First-principles data

r2SCAN gives PdBi3 in P2/c a mean atomic volume of 27.7 Å³ per atom.
r2SCAN+rVV10 gives MgSnSe3 in R-3 a net magnetization of 0.00 μB per atom.
PBEsol gives NbWCo2BC in Pmc21 a net magnetization of 0.00 μB per atom.
r2SCAN gives a neutral vacant nitrogen site in BeThN2 in P21/c (N-rich) a ΔEf of 3.86 eV.
r2SCAN gives La3NiInS7 in P63 a mean atomic volume of 23.6 Å³ per atom. In experiments on it, the volume is 23.34 Å³/atom (173 K, diffraction).
r2SCAN gives Cu2SiTe3 in I-4m2 a computed bandgap of 0.00 eV.
r2SCAN+rVV10 gives In2Se5 in C2/c a D_calc of 5.21 g cm⁻³, an E_compound − E_competing phases of 24 meV per atom and a cohesive energy per atom of 3.14 eV per atom.
r2SCAN predicts that MoGeSi(0 1 0) surface in Cmcm (remark: on (010), next to Ge and Si) has a kinetic barrier to dissociative adsorption of H2 gas with the r2SCAN meta-GGA of 0.57 eV, an ETS(H2 dissociation, r²SCAN) of 0.57 eV and a r2SCAN dissociative adsorption energy of H2 (adjacent fragments) of -0.57 eV.
r2SCAN, averaged at 300 K, over all directions gives Li2SrGeS4 in I-42m an avg. mh* of 0.93 m_e.
HSEsol predicts that ilmenite-type calcium stannate has a heat of formation of -2.39 eV per atom.
r2SCAN gives Fe3GaB in R-3m a modulus of rigidity (G) of 80 GPa and an elastic modulus (E) of 201 GPa.
HSE06+D3 gives PbMg7Ga8Se12S8 in P3m1 a computed bandgap of 0.82 eV.
r2SCAN predicts that HfAu in P4/nmm has a net magnetization of 0.00 μB per atom.
r2SCAN gives the (211) surface of HfNiAl in Imma (no spin) a surface formation energy of 2.02 J m⁻².
r2SCAN gives LaScGe in Pnma a modulus of rigidity (G) of 42 GPa and an elastic modulus (E) of 103 GPa.
r2SCAN predicts that Sc2HfN3 in P-3m1 has a modulus of rigidity (G) of 181 GPa and an elastic modulus (E) of 431 GPa.
r2SCAN gives NbPd in Pnma a mean atomic volume of 16.5 Å³ per atom.
r2SCAN predicts that PbBe2BPO7 in Pc has a heat of formation of -2.52 eV per atom.
r2SCAN predicts that a neutral vacant oxygen site in NbO(AsO4) in P4/n (O-rich) has a ΔEf of 2.47 eV.
vdW-DF3-opt2 predicts that GeSi16Se15S16 in P1 has a net magnetization of 0.00 μB per atom.
PBEsol predicts that YRu5Al7 in Imm2 has a net magnetization of 0.00 μB per atom.
r2SCAN+rVV10 gives LiZnAsS4 in I-4 a D_calc of 3.00 g cm⁻³, an E_compound − E_competing phases of 51 meV per atom and a cohesive energy per atom of 3.30 eV per atom.
HSE06, as a correction to r2SCAN+rVV10 gives the (010) surface of Cu2SiSe3 in Cc a HSE06 ionization potential of 5.53 eV and a HSE06 electron affinity of 4.08 eV.
the study of adsorption in HSE06 (starting from r2SCAN's structures) gives PbBi4Si5O18(0 1 0) surface in Pm (slab: large) an OH adsorption energy (HSE06) of 2.43 eV.
r2SCAN predicts that Cs14Ag7Bi6AuCl42(-1 1 2) surface in P-1 has an E_vac − E_VBM of 5.01 eV.
r2SCAN predicts that ZnGa2AlGeN5 in P1 has a bulk modulus of 194 GPa.
r2SCAN predicts that Zr2Co2Ga3Al7 in I4mm has a heat of formation of -0.46 eV per atom.
PBEsol predicts that WAs2 in C2/m has a mean atomic volume of 16.7 Å³ per atom.
HSE06 gives Pd2PtAs in I-4 a mean atomic volume of 15.3 Å³ per atom.
HSE06 gives hafnium oxide in Pbca a computed smallest direct gap of 6.04 eV. Measurements on HfO2 (phase not stated) find a smallest direct gap of 5.9 eV.
r2SCAN gives LiPa3O8 in Pm-3m a heat of formation of -3.70 eV per atom.
r2SCAN gives Chevrel-phase TmMo6S8 a D_calc of 6.16 g cm⁻³, an E_compound − E_competing phases of -15 meV per atom and a density of states at the Fermi level of 0.37 per eV per atom.